Simulation summary

crystal & space group & case & experiment & method & cell volume per atom [Å³ per atom] \\
\hline
tetragonal CaCu$_2$O$_4$Sr & P4/mmm & ε$_{biax}$ = -1% in the (110) plane & - & PET-OMat-S (machine-learned potential) & 12.6 \\
rock-salt CdTe & Fm-3m & - & CdTe (F-43m): volume = 34.01 Å³/atom (diffraction) & LDA & 25.8 \\
monoclinic BiCo$_2$CuO$_4$ & C2/m & at a pressure of 5 GPa & - & MACE-MPA-0 (machine-learned potential) & 11.6 \\
monoclinic Al$_4$CaSi$_4$Sr & P2/m & ε$_{biax}$ = -2% in the (001) plane & - & MACE-MPA-0 (machine-learned potential) & 21.3 \\
tetragonal BaTiO3 & P4mm & - & volume = 12.81 Å³/atom (298 K, diffraction) & MACE-MPA-0 (machine-learned potential) & 13.4 \\
Pb2FeNbO6 & Fm-3m & spins alternating (001) planes & - & PBEsol & 11.8 \\
orthorhombic Br$_3$Cl$_3$Cs$_2$Pb$_2$ & Pmmm & +0.8% uniaxial strain parallel to [010] & - & PBEsol & 38.1 \\
orthorhombic TaW & Cmme & ε$_{biax}$ = +1% in the (100) plane & - & PBEsol & 16.7 \\
Sn2ZrTiO6 & P4/mmm & - & - & PBEsol & 13.0 \\
rhombohedral BaFe$_2$NbO$_6$ & R3 & - & - & PBEsol & 12.1 \\
trigonal CoO$_2$Zn & P3m1 & P3m1 ordering, 17% unlike pairs & - & MACE-MPA-0 (machine-learned potential) & 12.4 \\
gamma-Ge3N4 & Fd-3m & +1.5% uniaxial strain along [001] & - & PET-OMAD-S (machine-learned potential) & 10.0 \\
orthorhombic VOCl (vanadium(III) oxide chloride) & Pmmn & ε$_{biax}$ = +1.5% in the (001) plane & unstrained VOCl (Pmmn): volume = 16.44 Å³/atom (diffraction) & r2SCAN+D3(BJ) & 16.6 \\
wurtzite aluminum antimonide & P6$_3$mc & - & AlSb (F-43m): volume = 28.86 Å³/atom (diffraction) & AM05 & 29.5 \\
2H-silicon & - & - & Si (Fd-3m): volume = 20.02 Å³/atom (298 K, diffraction) & PBEsol & 20.0 \\
In2AlSb2As & P3m1 & +1.2% biaxial strain in the (0001) plane & - & r2SCAN & 31.5 \\
trigonal BaO$_9$Sr$_2$Ti$_3$ & P$\bar{3}$m1 & - & - & rigid-ion Morse (force field) & 12.3 \\
Al3Fe & Pm-3m & - & - & MEAM (force field) & 14.6 \\
orthorhombic Al$_2$CoF$_9$ & Cmcm & - & - & PBE+U & 13.4 \\
NiAgCu4Al2 & R3m & +0.8% uniaxial strain along [11-20] & - & PBEsol & 12.5 \\
hexagonal Hf$_5$N$_6$Zr & P$\bar{6}$m2 & ε$_{biax}$ = -3% in the (0001) plane & - & r2SCAN & 11.1 \\
cubic Be$_4$O$_7$Te & F$\bar{4}$3m & - & volume = 9.06 Å³/atom (diffraction) & MACE-MPA-0 (machine-learned potential) & 9.4 \\
GeSi7C8 & R3m & -1% uniaxial strain along [0001] & - & PET-OMat-S+D3(BJ) (machine-learned potential) & 10.4 \\
trigonal Li$_4$O$_{12}$V$_5$ & P$\bar{3}$ & - & - & PBE+U & 10.1 \\
rhombohedral Ni$_3$Pd$_4$ & R$\bar{3}$m & - & - & MACE-MPA-0 (machine-learned potential) & 13.7 \\
hexagonal BaPt$_5$ & P6/mmm & ε$_{biax}$ = -0.5% in the (0001) plane & - & PBE & 19.7 \\
rhombohedral GaLu$_3$O$_6$ & R3 & - & - & PBEsol & 12.2 \\
tetragonal GeSi$_7$ & P$\bar{4}$m2 & ε$_{biax}$ = -3% in the (001) plane & - & r2SCAN & 19.6 \\
VZr2Se6 & P-3m1 & - & - & LDA & 21.7 \\
trigonal SSe$_3$VW & P3m1 & - & - & PBE+D3(BJ) & 18.9 \\
trigonal Co$_7$Fe$_2$Pd & P3m1 & - & - & PBE & 11.6 \\
trigonal HfSe$_6$TiZr & P3m1 & - & - & PBE+D3(BJ) & 22.9 \\